With r2SCAN, we obtain for Gd$_3$ScO$_6$ (Cmc2$_1$) (remark: without scattering by spins) a lattice thermal conductivity along a at 300 K by the Boltzmann equation in r2SCAN of 3.54 W/(m K), a lattice thermal conductivity along b at 300 K by the Boltzmann equation in r2SCAN of 3.42 W/(m K), a lattice thermal conductivity along c at 300 K by the Boltzmann equation in r2SCAN of 4.99 W/(m K), a mean lattice thermal conductivity with one isotope of each element at 300 K by the Boltzmann equation in r2SCAN of 4.00 W/(m K) and a lattice thermal conductivity in its best direction at 300 K by the Boltzmann equation in r2SCAN of 4.99 W/(m K).
Calculations on BeGa$_2$GeN$_4$ (Pc) with r²SCAN+rVV10 yield a lattice thermal conductivity along a at 300 K by the Boltzmann equation in r2SCAN of 74.76 W/(m K), a lattice thermal conductivity along b at 300 K by the Boltzmann equation in r2SCAN of 64.13 W/(m K), a lattice thermal conductivity along c at 300 K by the Boltzmann equation in r2SCAN of 74.34 W/(m K), a free path beyond which half of the heat is carried at 300 K by the Boltzmann equation in r2SCAN of 316.1 nm, a mean lattice thermal conductivity with one isotope of each element at 300 K by the Boltzmann equation in r2SCAN of 79.39 W/(m K) and a share of the heat-carrying phonons' scattering that is by four-phonon collisions at 300 K by the Boltzmann equation in r2SCAN of 1.7 %.
As measured, Mg2SiO4 (forsterite, Pnma) has a thermal conductivity of 3 W/(m K) (ceramic, 298 K) and a thermal conductivity of 5.03 W/(m K) (293 K). Calculations on ringwoodite (Mg$_2$SiO$_4$) with r2SCAN yield a lattice thermal conductivity along a at 300 K by the Boltzmann equation in r2SCAN of 33.37 W/(m K), a lattice thermal conductivity along b at 300 K by the Boltzmann equation in r2SCAN of 33.37 W/(m K), a lattice thermal conductivity along c at 300 K by the Boltzmann equation in r2SCAN of 33.37 W/(m K), a free path beyond which half of the heat is carried at 300 K by the Boltzmann equation in r2SCAN of 60.7 nm, a mean lattice thermal conductivity with one isotope of each element at 300 K by the Boltzmann equation in r2SCAN of 34.49 W/(m K) and a share of the heat-carrying phonons' scattering that is by four-phonon collisions at 300 K by the Boltzmann equation in r2SCAN of 3.0 %.
With r2SCAN, we obtain for MgZnBr$_4$ (Cmcm) a lattice thermal conductivity along a at 300 K by the Boltzmann equation in r2SCAN of 1.75 W/(m K), a lattice thermal conductivity along b at 300 K by the Boltzmann equation in r2SCAN of 1.50 W/(m K), a lattice thermal conductivity along c at 300 K by the Boltzmann equation in r2SCAN of 1.32 W/(m K), a free path beyond which half of the heat is carried at 300 K by the Boltzmann equation in r2SCAN of 18.0 nm, a mean lattice thermal conductivity with one isotope of each element at 300 K by the Boltzmann equation in r2SCAN of 1.53 W/(m K) and a share of the heat-carrying phonons' scattering that is by four-phonon collisions at 300 K by the Boltzmann equation in r2SCAN of 12.0 %.
With r²SCAN+rVV10, we obtain for Cu$_2$BeSnTe$_4$ (I$\bar{4}$) a lattice thermal conductivity along a at 300 K by the Boltzmann equation in r2SCAN of 9.84 W/(m K), a lattice thermal conductivity along b at 300 K by the Boltzmann equation in r2SCAN of 9.84 W/(m K), a lattice thermal conductivity along c at 300 K by the Boltzmann equation in r2SCAN of 8.39 W/(m K), a free path beyond which half of the heat is carried at 300 K by the Boltzmann equation in r2SCAN of 131.3 nm, a mean lattice thermal conductivity with one isotope of each element at 300 K by the Boltzmann equation in r2SCAN of 9.61 W/(m K) and a share of the heat-carrying phonons' scattering that is by four-phonon collisions at 300 K by the Boltzmann equation in r2SCAN of 13.8 %.
Calculations on Be$_2$SnSiP$_4$ (I$\bar{4}$) with r2SCAN yield a lattice thermal conductivity along a at 300 K by the Boltzmann equation in r2SCAN of 46.24 W/(m K), a lattice thermal conductivity along b at 300 K by the Boltzmann equation in r2SCAN of 46.24 W/(m K), a lattice thermal conductivity along c at 300 K by the Boltzmann equation in r2SCAN of 36.88 W/(m K), a free path beyond which half of the heat is carried at 300 K by the Boltzmann equation in r2SCAN of 511.4 nm, a mean lattice thermal conductivity with one isotope of each element at 300 K by the Boltzmann equation in r2SCAN of 47.48 W/(m K) and a share of the heat-carrying phonons' scattering that is by four-phonon collisions at 300 K by the Boltzmann equation in r2SCAN of 4.7 %.
With r2SCAN, we obtain for Ca$_2$MgN$_2$ (P2$_1$/c) a lattice thermal conductivity along a at 300 K by the Boltzmann equation in r2SCAN of 5.65 W/(m K), a lattice thermal conductivity along b at 300 K by the Boltzmann equation in r2SCAN of 7.15 W/(m K), a lattice thermal conductivity along c at 300 K by the Boltzmann equation in r2SCAN of 7.58 W/(m K), a free path beyond which half of the heat is carried at 300 K by the Boltzmann equation in r2SCAN of 56.8 nm, a mean lattice thermal conductivity with one isotope of each element at 300 K by the Boltzmann equation in r2SCAN of 6.96 W/(m K) and a share of the heat-carrying phonons' scattering that is by four-phonon collisions at 300 K by the Boltzmann equation in r2SCAN of 2.7 %.
Calculations on TaON (C2/m) with r2SCAN yield a lattice thermal conductivity along a at 300 K by the Boltzmann equation in r2SCAN of 6.73 W/(m K), a lattice thermal conductivity along b at 300 K by the Boltzmann equation in r2SCAN of 12.30 W/(m K), a lattice thermal conductivity along c at 300 K by the Boltzmann equation in r2SCAN of 6.79 W/(m K), a free path beyond which half of the heat is carried at 300 K by the Boltzmann equation in r2SCAN of 44.6 nm, a mean lattice thermal conductivity with one isotope of each element at 300 K by the Boltzmann equation in r2SCAN of 8.63 W/(m K) and a share of the heat-carrying phonons' scattering that is by four-phonon collisions at 300 K by the Boltzmann equation in r2SCAN of 7.0 %.
When Mg2Ge (Fm-3m) is measured, the thermal conductivity is 13 W/(m K) (298 K, undoped) and the thermal conductivity is 0.1 W/(cm K) (298 K, modulated Angström method). With r2SCAN, we obtain for antifluorite Mg$_2$Ge a lattice thermal conductivity along a at 300 K by the Boltzmann equation in r2SCAN of 10.11 W/(m K), a lattice thermal conductivity along b at 300 K by the Boltzmann equation in r2SCAN of 10.11 W/(m K), a lattice thermal conductivity along c at 300 K by the Boltzmann equation in r2SCAN of 10.11 W/(m K), a free path beyond which half of the heat is carried at 300 K by the Boltzmann equation in r2SCAN of 14.6 nm, a mean lattice thermal conductivity with one isotope of each element at 300 K by the Boltzmann equation in r2SCAN of 10.84 W/(m K) and a share of the heat-carrying phonons' scattering that is by four-phonon collisions at 300 K by the Boltzmann equation in r2SCAN of 7.9 %.
Calculations on Mg3CdSe4 (P-43m) with r²SCAN+rVV10 yield a lattice thermal conductivity along a at 300 K by the Boltzmann equation in r2SCAN of 8.50 W/(m K), a lattice thermal conductivity along b at 300 K by the Boltzmann equation in r2SCAN of 8.50 W/(m K), a lattice thermal conductivity along c at 300 K by the Boltzmann equation in r2SCAN of 8.50 W/(m K), a free path beyond which half of the heat is carried at 300 K by the Boltzmann equation in r2SCAN of 92.7 nm, a mean lattice thermal conductivity with one isotope of each element at 300 K by the Boltzmann equation in r2SCAN of 8.86 W/(m K) and a share of the heat-carrying phonons' scattering that is by four-phonon collisions at 300 K by the Boltzmann equation in r2SCAN of 17.2 %.
With r2SCAN, we obtain for Mg2CdAs2 (I41/acd) a lattice thermal conductivity along a at 300 K by the Boltzmann equation in r2SCAN of 1.30 W/(m K), a lattice thermal conductivity along b at 300 K by the Boltzmann equation in r2SCAN of 1.30 W/(m K), a lattice thermal conductivity along c at 300 K by the Boltzmann equation in r2SCAN of 1.26 W/(m K), a free path beyond which half of the heat is carried at 300 K by the Boltzmann equation in r2SCAN of 103.0 nm, a mean lattice thermal conductivity with one isotope of each element at 300 K by the Boltzmann equation in r2SCAN of 1.29 W/(m K) and a share of the heat-carrying phonons' scattering that is by four-phonon collisions at 300 K by the Boltzmann equation in r2SCAN of 8.2 %.
Calculations on Cs3AsTe3 (R3m) with r²SCAN+rVV10 yield a lattice thermal conductivity along a at 300 K by the Boltzmann equation in r2SCAN of 0.30 W/(m K), a lattice thermal conductivity along b at 300 K by the Boltzmann equation in r2SCAN of 0.30 W/(m K), a lattice thermal conductivity along c at 300 K by the Boltzmann equation in r2SCAN of 0.81 W/(m K), a free path beyond which half of the heat is carried at 300 K by the Boltzmann equation in r2SCAN of 5.7 nm, a mean lattice thermal conductivity with one isotope of each element at 300 K by the Boltzmann equation in r2SCAN of 0.47 W/(m K) and a share of the heat-carrying phonons' scattering that is by four-phonon collisions at 300 K by the Boltzmann equation in r2SCAN of 10.9 %.
As measured, LiAlO2 (P41212) has a thermal conductivity of 13.5 W/(m K) (300 K, experimental value quoted from Ortiz et al.). With r2SCAN, we obtain for LiAlO2 (Pna21) a lattice thermal conductivity along a at 300 K by the Boltzmann equation in r2SCAN of 25.76 W/(m K), a lattice thermal conductivity along b at 300 K by the Boltzmann equation in r2SCAN of 24.91 W/(m K), a lattice thermal conductivity along c at 300 K by the Boltzmann equation in r2SCAN of 27.36 W/(m K), a free path beyond which half of the heat is carried at 300 K by the Boltzmann equation in r2SCAN of 53.6 nm, a mean lattice thermal conductivity with one isotope of each element at 300 K by the Boltzmann equation in r2SCAN of 26.44 W/(m K) and a share of the heat-carrying phonons' scattering that is by four-phonon collisions at 300 K by the Boltzmann equation in r2SCAN of 4.3 %.
Calculations on RbAuAl$_2$Te$_4$ (P1) with r2SCAN yield a lattice thermal conductivity along a at 300 K by the Boltzmann equation in r2SCAN of 0.25 W/(m K), a lattice thermal conductivity along b at 300 K by the Boltzmann equation in r2SCAN of 0.18 W/(m K), a lattice thermal conductivity along c at 300 K by the Boltzmann equation in r2SCAN of 0.32 W/(m K), a free path beyond which half of the heat is carried at 300 K by the Boltzmann equation in r2SCAN of 11.4 nm, a mean lattice thermal conductivity with one isotope of each element at 300 K by the Boltzmann equation in r2SCAN of 0.24 W/(m K) and a share of the heat-carrying phonons' scattering that is by four-phonon collisions at 300 K by the Boltzmann equation in r2SCAN of 17.5 %.
Calculations on Zn$_3$TeSe$_2$ (Cc) with r²SCAN+rVV10 yield a lattice thermal conductivity along a at 300 K by the Boltzmann equation in r2SCAN of 11.70 W/(m K), a lattice thermal conductivity along b at 300 K by the Boltzmann equation in r2SCAN of 10.34 W/(m K), a lattice thermal conductivity along c at 300 K by the Boltzmann equation in r2SCAN of 11.75 W/(m K), a free path beyond which half of the heat is carried at 300 K by the Boltzmann equation in r2SCAN of 137.1 nm, a mean lattice thermal conductivity with one isotope of each element at 300 K by the Boltzmann equation in r2SCAN of 11.60 W/(m K) and a share of the heat-carrying phonons' scattering that is by four-phonon collisions at 300 K by the Boltzmann equation in r2SCAN of 15.0 %.
Calculations on BeGaBO$_4$ (R$\bar{3}$) with r2SCAN yield a lattice thermal conductivity along a at 300 K by the Boltzmann equation in r2SCAN of 11.35 W/(m K), a lattice thermal conductivity along b at 300 K by the Boltzmann equation in r2SCAN of 11.35 W/(m K), a lattice thermal conductivity along c at 300 K by the Boltzmann equation in r2SCAN of 16.84 W/(m K), a free path beyond which half of the heat is carried at 300 K by the Boltzmann equation in r2SCAN of 105.1 nm, a mean lattice thermal conductivity with one isotope of each element at 300 K by the Boltzmann equation in r2SCAN of 13.31 W/(m K) and a share of the heat-carrying phonons' scattering that is by four-phonon collisions at 300 K by the Boltzmann equation in r2SCAN of 2.9 %.
With r2SCAN, we obtain for LuBeCrO4 (Pnma) (remark: without scattering by spins) a lattice thermal conductivity along a at 300 K by the Boltzmann equation in r2SCAN of 6.87 W/(m K), a lattice thermal conductivity along b at 300 K by the Boltzmann equation in r2SCAN of 12.22 W/(m K), a lattice thermal conductivity along c at 300 K by the Boltzmann equation in r2SCAN of 4.41 W/(m K), a mean lattice thermal conductivity with one isotope of each element at 300 K by the Boltzmann equation in r2SCAN of 7.86 W/(m K) and a lattice thermal conductivity in its best direction at 300 K by the Boltzmann equation in r2SCAN of 12.22 W/(m K).
Calculations on TlCuHfTe$_3$ (Pnma) with r²SCAN+rVV10 yield a lattice thermal conductivity along a at 300 K by the Boltzmann equation in r2SCAN of 0.64 W/(m K), a lattice thermal conductivity along b at 300 K by the Boltzmann equation in r2SCAN of 1.22 W/(m K), a lattice thermal conductivity along c at 300 K by the Boltzmann equation in r2SCAN of 0.35 W/(m K), a free path beyond which half of the heat is carried at 300 K by the Boltzmann equation in r2SCAN of 7.3 nm, a mean lattice thermal conductivity with one isotope of each element at 300 K by the Boltzmann equation in r2SCAN of 0.74 W/(m K) and a share of the heat-carrying phonons' scattering that is by four-phonon collisions at 300 K by the Boltzmann equation in r2SCAN of 16.3 %.
Calculations on MnAlSi (I4mm) with r2SCAN yield a lattice thermal conductivity along a at 300 K by the Boltzmann equation in r2SCAN of 37.36 W/(m K), a lattice thermal conductivity along b at 300 K by the Boltzmann equation in r2SCAN of 37.36 W/(m K), a lattice thermal conductivity along c at 300 K by the Boltzmann equation in r2SCAN of 32.18 W/(m K), a free path beyond which half of the heat is carried at 300 K by the Boltzmann equation in r2SCAN of 29.3 nm, a mean lattice thermal conductivity with one isotope of each element at 300 K by the Boltzmann equation in r2SCAN of 36.08 W/(m K) and a share of the heat-carrying phonons' scattering that is by four-phonon collisions at 300 K by the Boltzmann equation in r2SCAN of 5.3 %.
With r²SCAN+rVV10, we obtain for InSbSe (Pm) a lattice thermal conductivity along a at 300 K by the Boltzmann equation in r2SCAN of 1.99 W/(m K), a lattice thermal conductivity along b at 300 K by the Boltzmann equation in r2SCAN of 7.03 W/(m K), a lattice thermal conductivity along c at 300 K by the Boltzmann equation in r2SCAN of 0.98 W/(m K), a free path beyond which half of the heat is carried at 300 K by the Boltzmann equation in r2SCAN of 36.2 nm, a mean lattice thermal conductivity with one isotope of each element at 300 K by the Boltzmann equation in r2SCAN of 3.33 W/(m K) and a share of the heat-carrying phonons' scattering that is by four-phonon collisions at 300 K by the Boltzmann equation in r2SCAN of 13.3 %.
Calculations on Zn3WN4 (Pmn21) with r2SCAN yield a lattice thermal conductivity along a at 300 K by the Boltzmann equation in r2SCAN of 36.89 W/(m K), a lattice thermal conductivity along b at 300 K by the Boltzmann equation in r2SCAN of 33.15 W/(m K), a lattice thermal conductivity along c at 300 K by the Boltzmann equation in r2SCAN of 41.30 W/(m K), a free path beyond which half of the heat is carried at 300 K by the Boltzmann equation in r2SCAN of 213.3 nm, a mean lattice thermal conductivity with one isotope of each element at 300 K by the Boltzmann equation in r2SCAN of 42.02 W/(m K) and a share of the heat-carrying phonons' scattering that is by four-phonon collisions at 300 K by the Boltzmann equation in r2SCAN of 8.2 %.
Calculations on SiS (Cmc21) with r²SCAN+D4 yield a lattice thermal conductivity along a at 300 K by the Boltzmann equation in r2SCAN of 16.34 W/(m K), a lattice thermal conductivity along b at 300 K by the Boltzmann equation in r2SCAN of 0.98 W/(m K), a lattice thermal conductivity along c at 300 K by the Boltzmann equation in r2SCAN of 13.98 W/(m K), a share of the heat-carrying phonons' scattering that is by four-phonon collisions at 300 K by the Boltzmann equation in r2SCAN of 23.0 %, a free path beyond which half of the heat is carried at 300 K by the Boltzmann equation in r2SCAN of 18.2 nm and a mean lattice thermal conductivity with one isotope of each element at 300 K by the Boltzmann equation in r2SCAN of 10.56 W/(m K).
With r2SCAN, we obtain for Ca$_3$As$_2$O$_6$ (P$\bar{1}$) a lattice thermal conductivity along a at 300 K by the Boltzmann equation in r2SCAN of 2.11 W/(m K), a lattice thermal conductivity along b at 300 K by the Boltzmann equation in r2SCAN of 1.51 W/(m K), a lattice thermal conductivity along c at 300 K by the Boltzmann equation in r2SCAN of 2.16 W/(m K), a free path beyond which half of the heat is carried at 300 K by the Boltzmann equation in r2SCAN of 21.2 nm, a mean lattice thermal conductivity with one isotope of each element at 300 K by the Boltzmann equation in r2SCAN of 1.91 W/(m K) and a share of the heat-carrying phonons' scattering that is by four-phonon collisions at 300 K by the Boltzmann equation in r2SCAN of 6.5 %.
With r²SCAN+rVV10, we obtain for CsRbCdSnTe$_4$ (P$\bar{4}$2c) a lattice thermal conductivity along a at 300 K by the Boltzmann equation in r2SCAN of 0.69 W/(m K), a lattice thermal conductivity along b at 300 K by the Boltzmann equation in r2SCAN of 0.69 W/(m K), a lattice thermal conductivity along c at 300 K by the Boltzmann equation in r2SCAN of 1.28 W/(m K), a free path beyond which half of the heat is carried at 300 K by the Boltzmann equation in r2SCAN of 19.7 nm, a mean lattice thermal conductivity with one isotope of each element at 300 K by the Boltzmann equation in r2SCAN of 0.90 W/(m K) and a share of the heat-carrying phonons' scattering that is by four-phonon collisions at 300 K by the Boltzmann equation in r2SCAN of 10.1 %.
Calculations on Cs3VTe4 (Cmc21) with r²SCAN+rVV10 yield a lattice thermal conductivity along a at 300 K by the Boltzmann equation in r2SCAN of 0.19 W/(m K), a lattice thermal conductivity along b at 300 K by the Boltzmann equation in r2SCAN of 0.20 W/(m K), a lattice thermal conductivity along c at 300 K by the Boltzmann equation in r2SCAN of 0.24 W/(m K), a free path beyond which half of the heat is carried at 300 K by the Boltzmann equation in r2SCAN of 2.6 nm, a mean lattice thermal conductivity with one isotope of each element at 300 K by the Boltzmann equation in r2SCAN of 0.21 W/(m K) and a share of the heat-carrying phonons' scattering that is by four-phonon collisions at 300 K by the Boltzmann equation in r2SCAN of 22.8 %.
Calculations on CeHf$_3$O$_8$ (P$\bar{1}$) with r2SCAN yield a lattice thermal conductivity along a at 300 K by the Boltzmann equation in r2SCAN of 3.34 W/(m K), a lattice thermal conductivity along b at 300 K by the Boltzmann equation in r2SCAN of 3.53 W/(m K), a lattice thermal conductivity along c at 300 K by the Boltzmann equation in r2SCAN of 2.95 W/(m K), a free path beyond which half of the heat is carried at 300 K by the Boltzmann equation in r2SCAN of 12.9 nm, a mean lattice thermal conductivity with one isotope of each element at 300 K by the Boltzmann equation in r2SCAN of 3.29 W/(m K) and a share of the heat-carrying phonons' scattering that is by four-phonon collisions at 300 K by the Boltzmann equation in r2SCAN of 7.9 %.
Calculations on Ag$_2$InGaO$_4$ (P$\bar{3}$m1) with r2SCAN yield a lattice thermal conductivity along a at 300 K by the Boltzmann equation in r2SCAN of 11.43 W/(m K), a lattice thermal conductivity along b at 300 K by the Boltzmann equation in r2SCAN of 11.43 W/(m K), a lattice thermal conductivity along c at 300 K by the Boltzmann equation in r2SCAN of 17.82 W/(m K), a free path beyond which half of the heat is carried at 300 K by the Boltzmann equation in r2SCAN of 50.0 nm, a mean lattice thermal conductivity with one isotope of each element at 300 K by the Boltzmann equation in r2SCAN of 13.66 W/(m K) and a share of the heat-carrying phonons' scattering that is by four-phonon collisions at 300 K by the Boltzmann equation in r2SCAN of 12.7 %.
Calculations on Ba$_2$MgAsP (Cmc2$_1$) with r²SCAN+rVV10 yield a lattice thermal conductivity along a at 300 K by the Boltzmann equation in r2SCAN of 3.16 W/(m K), a lattice thermal conductivity along b at 300 K by the Boltzmann equation in r2SCAN of 1.54 W/(m K), a lattice thermal conductivity along c at 300 K by the Boltzmann equation in r2SCAN of 2.24 W/(m K), a free path beyond which half of the heat is carried at 300 K by the Boltzmann equation in r2SCAN of 35.1 nm, a mean lattice thermal conductivity with one isotope of each element at 300 K by the Boltzmann equation in r2SCAN of 2.33 W/(m K) and a share of the heat-carrying phonons' scattering that is by four-phonon collisions at 300 K by the Boltzmann equation in r2SCAN of 5.7 %.
Calculations on Zn$_2$PtO$_4$ (Cmmm) with r2SCAN yield a lattice thermal conductivity along a at 300 K by the Boltzmann equation in r2SCAN of 3.52 W/(m K), a lattice thermal conductivity along b at 300 K by the Boltzmann equation in r2SCAN of 2.70 W/(m K), a lattice thermal conductivity along c at 300 K by the Boltzmann equation in r2SCAN of 8.09 W/(m K), a free path beyond which half of the heat is carried at 300 K by the Boltzmann equation in r2SCAN of 7.6 nm, a mean lattice thermal conductivity with one isotope of each element at 300 K by the Boltzmann equation in r2SCAN of 4.81 W/(m K) and a share of the heat-carrying phonons' scattering that is by four-phonon collisions at 300 K by the Boltzmann equation in r2SCAN of 14.6 %.
Calculations on Tl$_2$In$_{10}$Sn$_3$Te$_{19}$ (C2) with r²SCAN+rVV10 yield a lattice thermal conductivity along a at 300 K by the Boltzmann equation in r2SCAN of 0.29 W/(m K), a lattice thermal conductivity along b at 300 K by the Boltzmann equation in r2SCAN of 0.22 W/(m K), a lattice thermal conductivity along c at 300 K by the Boltzmann equation in r2SCAN of 0.25 W/(m K), a free path beyond which half of the heat is carried at 300 K by the Boltzmann equation in r2SCAN of 19.4 nm, a mean lattice thermal conductivity with one isotope of each element at 300 K by the Boltzmann equation in r2SCAN of 0.25 W/(m K) and a share of the heat-carrying phonons' scattering that is by four-phonon collisions at 300 K by the Boltzmann equation in r2SCAN of 21.6 %.
Measurements on CuSbTe2 (phase not stated) find a thermal conductivity of 1.34 W/(m K). With r²SCAN+rVV10, we obtain for CuSbTe2 (P3m1) a lattice thermal conductivity along a at 300 K by the Boltzmann equation in r2SCAN of 1.54 W/(m K), a lattice thermal conductivity along b at 300 K by the Boltzmann equation in r2SCAN of 1.54 W/(m K), a lattice thermal conductivity along c at 300 K by the Boltzmann equation in r2SCAN of 1.03 W/(m K), a free path beyond which half of the heat is carried at 300 K by the Boltzmann equation in r2SCAN of 17.8 nm, a mean lattice thermal conductivity with one isotope of each element at 300 K by the Boltzmann equation in r2SCAN of 1.37 W/(m K) and a share of the heat-carrying phonons' scattering that is by four-phonon collisions at 300 K by the Boltzmann equation in r2SCAN of 11.6 %.
Calculations on Cd2SbAs (Pca21) with r²SCAN+rVV10 yield a lattice thermal conductivity along a at 300 K by the Boltzmann equation in r2SCAN of 0.92 W/(m K), a lattice thermal conductivity along b at 300 K by the Boltzmann equation in r2SCAN of 0.91 W/(m K), a lattice thermal conductivity along c at 300 K by the Boltzmann equation in r2SCAN of 1.19 W/(m K), a free path beyond which half of the heat is carried at 300 K by the Boltzmann equation in r2SCAN of 56.6 nm, a mean lattice thermal conductivity with one isotope of each element at 300 K by the Boltzmann equation in r2SCAN of 1.01 W/(m K) and a share of the heat-carrying phonons' scattering that is by four-phonon collisions at 300 K by the Boltzmann equation in r2SCAN of 16.0 %.